{"compound": "Ir2ScHf", "space_group": "#131", "method": "DFT-r2SCAN", "N(E) within ~0.4 eV of EF [states/eV per atom]": 0.664, "total-energy difference E − E(ordered Fm-3m) [meV per atom]": 5.879}
{"compound": "In2La6N", "space_group": "#225", "method": "DFT-PBEsol", "formation energy [eV/atom]": -0.6}
{"compound": "La5SbBi4", "space_group": "#87", "system": "ε_[001] = -2%, uniaxial", "method": "DFT-r2SCAN", "N(E) within ~0.2 eV of EF [states/eV per atom]": 0.078, "elastic strain energy [meV per atom]": 6.136, "σ (uniaxial, tension positive) [GPa]": -2.698}
{"compound": "Bi2Cu3KRb2", "space_group": "#166", "method": "vdW-DF3-opt2", "remark": "doubtful", "average electron effective mass [mₑ]": 0.42}
{"compound": "A15 trivanadium silicide", "space_group": "#223", "system": "ε_[111] = +1.5%, uniaxial", "method": "optB86b-vdW", "N(E) within ~0.2 eV of EF [states/eV per atom]": 1.523}
{"compound": "Zr4Pt7Ge6", "space_group": "Im-3m", "system": "at 2.5 GPa", "method": "DFT-r2SCAN", "volume per atom [Å³ per atom]": 17}
{"compound": "InMnSrP", "space_group": "#129", "method": "DFT-HSE06", "calculated energy gap [eV]": 0.0}
{"compound": "scheelite-type BaMoO4", "space_group": "I41/a", "system": "+3% biaxial strain in the (001) plane", "measured": "unstrained BaMoO4 (I41/a): volume 16.67 Å³/atom (298 K, diffraction)", "method": "PET-OMat-S (machine-learned potential)", "volume per atom [Å³ per atom]": 18}
{"compound": "In2ZnLi", "space_group": "#166", "method": "DFT-HSE06", "remark": "without LO-TO splitting", "ω_max(Γ) [1/cm]": 319}
{"compound": "Ba2BiTaO6", "space_group": "C2/m", "system": "-0.75% uniaxial strain along [001]", "method": "CAM-B3LYP", "absorption edge at α = 10 μm⁻¹ [eV]": 6.849, "R(589 nm) [%]": 10.78, "589 nm refractive index": 1.978, "extinction coefficient at 589 nm": 0.000, "193 nm refractive index": 2.407, "extinction coefficient at 193 nm": 0.002}
{"compound": "Al4Ga2LuP7", "space_group": "#44", "system": "external pressure of 1 GPa", "method": "CHGNet 0.3.0 (machine-learned potential)", "volume per atom [Å³ per atom]": 22}
{"compound": "Ga5InPSb5", "space_group": "#156", "method": "DFT-r2SCAN", "lattice parameter along the a axis [Å]": 4.313, "c lattice constant [Å]": 21.18, "mass density [g cm⁻³]": 5.370, "mean NN distance [Å]": 2.601}
{"compound": "Ca4GeTe2S3", "space_group": "#5", "method": "DFT-HSE06", "calculated energy gap [eV]": 2.5}
{"compound": "Sb7AlN4P4", "space_group": "#156", "method": "HSE12s", "remark": "doubtful: the gap is so narrow that the bands may be crossed or inverted", "calculated energy gap [eV]": 0.1}
{"compound": "FeSr2AsO6", "space_group": "#87", "system": "alternating spin-up and spin-down (101) planes", "method": "DFT-HSE06", "net magnetization [μ_B/atom]": 0.0}
{"compound": "Al3In4Sb7", "space_group": "#160", "system": "R3m ordered phase, 14% dissimilar pairs", "method": "DFT-HSE06", "calculated direct gap Eg,dir [eV]": 0.878, "configurational energy relative to the ordered R3m structure containing 29% unlike pairs [meV per atom]": 0.586}
{"compound": "Mn2Co3Si", "space_group": "P63/mmc", "method": "MACE-MPA-0 (machine-learned potential)", "remark": "without LO-TO splitting", "ω_max(Γ) [1/cm]": 438}
{"compound": "carbon ditelluride", "space_group": "#60", "system": "external pressure of 1.5 GPa", "method": "DFT (LDA)", "hole eff. mass (directional harmonic avg.) [mₑ]": 0.219}
{"compound": "AlB2-type chromium diboride", "method": "AM05", "net magnetization [μ_B/atom]": 0.1}
{"compound": "CsPbBr3", "space_group": "P4/mbm", "system": "-3% uniaxial strain along [001], other dimensions held", "method": "B3LYP", "calculated energy gap [eV]": 3.1}
{"compound": "CuCoIrW", "space_group": "#216", "system": "external pressure of 2 GPa", "method": "DFT-r2SCAN", "volume per atom [Å³ per atom]": 13}
{"compound": "Ti3SiO", "space_group": "#63", "method": "DFT-PBEsol", "remark": "without LO-TO splitting", "ω_max(Γ) [1/cm]": 526}
{"compound": "Cd2SbPO6", "space_group": "Cmcm", "system": "on the lattice of Mg2SbPO6", "method": "DFT-r2SCAN", "mean NN distance [Å]": 1.780, "average of the 5 shortest interatomic distances from the Cd site [Å]": 2.127}
{"compound": "Ga2In", "space_group": "#139", "system": "under biaxial strain of +1% in the (001) plane", "method": "DFT-PBEsol", "remark": "doubtful: the k-mesh, or the interpolation on it, may be too coarse", "elastic strain energy [meV per atom]": 1.566, "average in-plane normal stress (+ tensile, − compressive) [GPa]": 0.843}
{"compound": "TaK2Br6", "space_group": "#225", "system": "+2.4% axial strain along [110] at fixed cross-section", "method": "MS0", "N(E) within ~0.2 eV of EF [states/eV per atom]": 1.030}
{"compound": "Sn6AgCu", "space_group": "#148", "method": "SG4", "volume per atom [Å³ per atom]": 24}
{"compound": "InAg2SeS2", "space_group": "#9", "method": "DFT-r2SCAN", "volume per atom [Å³ per atom]": 25}
{"compound": "ScSrS2", "space_group": "#166", "method": "HSE12s", "min. optical phonon freq. at Γ (imag. as negative) [1/cm]": 147.4}
{"compound": "Ga3Na4Ge", "space_group": "#25", "method": "DFT-PBEsol", "N(E) within ~0.2 eV of EF [states/eV per atom]": 0.468}
{"compound": "Ni4Rh5Zn", "space_group": "P4/mmm", "method": "MACE-MPA-0 (machine-learned potential)", "min. optical phonon freq. at Γ (imag. as negative) [1/cm]": 74.14}
{"compound": "Al3In3Se2Te4", "space_group": "#8", "system": "under biaxial strain of -1% in the (001) plane", "method": "rev-vdW-DF2", "calculated direct gap Eg,dir [eV]": 0.962}
{"compound": "C6H2Br2N2O", "space_group": "P212121", "system": "at 4 GPa", "measured": "C6H2Br2N2O (P212121) at ambient pressure: volume 13.87 Å³/atom (200 K, diffraction)", "method": "rVV10", "volume per atom [Å³ per atom]": 12}